NiSi in Immm, No. 71
functional: DFT-HSE06
remark: doubtful: it relaxed to a cell whose proportions differ from the given one's by over 8%
D(E) averaged from about 0.2 eV below to about 0.2 eV above EF: 0.263 states/eV per atom
mean Fermi velocity ⟨vF⟩: 7.055 10⁵ m/s

Ba2InO3Br in P4/nmm, No. 129
functional: r2SCAN+D3(BJ)
remark: without LO-TO splitting
maximum zone-center phonon frequency (no LO-TO splitting): 583 cm-1

perovskite KTaO3, uniaxial [111] strain of +2%, laterally clamped
functional: rev-vdW-DF2
computed smallest direct gap: 2.823 eV
experimental value: unstrained KTaO3 (Pm-3m): smallest direct gap 4.35 eV (single crystal, spectroscopic ellipsometry)

InTaTe4 in P2/c
functional: DFT-r2SCAN
calculated density: 7.077 g cm⁻³
average distance from each atom to its closest neighbor: 2.768 Å
lattice parameter a: 6.331 Å
unit-cell parameter b: 8.439 Å
length of lattice vector c: 7.088 Å
cell angle beta (conventional cell): 92.61 degrees